Computed values

ZrSi in Cmmm, in the unit cell of TiSi by DFT (LDA) → N(E) within ~0.2 eV of E_F 0.343 states/eV per atom
LiCa2Ni7 in P-4m2 by DFT-PBE → atomic volume 15.1 Å³ per atom
ordered Sn0.2Si0.8C in R3m, under biaxial strain of +1% in the (0001) plane by DFT-PBE → calculated smallest direct gap 2.722 eV
Pd4Al3Ga in R3 by DFT-r2SCAN → atomic volume 14.5 Å³ per atom
AgAlO2 in P63/mmc, 8 GPa by r²SCAN+rVV10 (remark: doubtful: it includes the strain energy of another functional's geometry) → enthalpy with the I4mm phase taken as zero -977.5 meV/atom
ZrPtS2Se2 in P3m1 by DFT-HSE06 → calculated E_g 0.78 eV
In2TeS in P21/m by DFT-PBEsol → ΔE_f -0.33 eV per atom
Co2Ni2SiGe in P3m1 by LDA (VWN) → N(E) within ~0.2 eV of E_F 0.761 states/eV per atom, largest local spin magnetic moment μ_spin 0.000 Bohr magnetons
KNbO3 in Pm-3m by MS2 → atomic volume 13.1 Å³ per atom; vs expt.: KNbO3 (P4mm): volume = 12.98 Å³/atom (diffraction)
CrOsHgZn in P4mm, 8 GPa by DFT-PBEsol → a-axis lattice constant 3.189 Å, lattice parameter c 5.731 Å, crystal density 14.48 g/cc, average nearest-neighbor distance ⟨d_NN⟩ 2.567 Å
Li3SbO4 in Pmn21 by DFT-PBEsol → ΔE_f -1.82 eV per atom
L12 ZrAl3 in Pm-3m by DFT-PBE → crystal density 4.135 g/cc, average nearest-neighbor distance ⟨d_NN⟩ 2.902 Å, a-axis lattice constant 4.104 Å, average Zr-site bond length (12 nearest neighbors) 2.902 Å; vs expt.: a = 4.05 Å (L12 (Cu3Au type), metastable phase); ZrAl3 (I4/mmm): density = 4.098 g/cm³ (X-ray density)
NaLiTa2Se6 in Cmmm by MACE-MPA-0 (machine-learned potential) → B_0 63 GPa
Hf3TiO8 in C222 by DFT-r2SCAN → electron effective mass m* 1.03 m0
WMoS2Se2 in P-6m2 by PET-OMat-S+D3(BJ) (machine-learned potential) → atomic volume 18.6 Å³ per atom
Y2VN2O2 in P-6m2, 2.5 GPa by DFT-HSE06 → magnetic moment 0.14 Bohr magnetons per atom